## GeSe6Sn2, two-dimensional structure, +6% biaxial strain in its plane
PET-OMat-S (machine-learned potential) results
remark: without LO-TO splitting
highest-frequency Γ mode without LO–TO splitting: 233 cm-1

## B2 AgCd
PBEsol+U results
remark: without LO-TO splitting
highest-frequency Γ mode without LO–TO splitting: 139 cm-1

## NbP (space group I41md, no. 109), +1.5% biaxial strain in the (001) plane
PBEsol results
remark: without LO-TO splitting
highest-frequency Γ mode without LO–TO splitting: 387 cm-1
experiment: unstrained NbP (non-centrosymmetric body-centred tetragonal (NbAs type), I41md): highest zone-centre phonon = 389.2 cm⁻¹ (single crystal, 300 K, polarized micro-Raman)

## ordered Sn0.25Ge0.75 (space group P63mc, no. 186), +0.5% biaxial strain in the (0001) plane
PBEsol results
remark: without LO-TO splitting
highest-frequency Γ mode without LO–TO splitting: 255 cm-1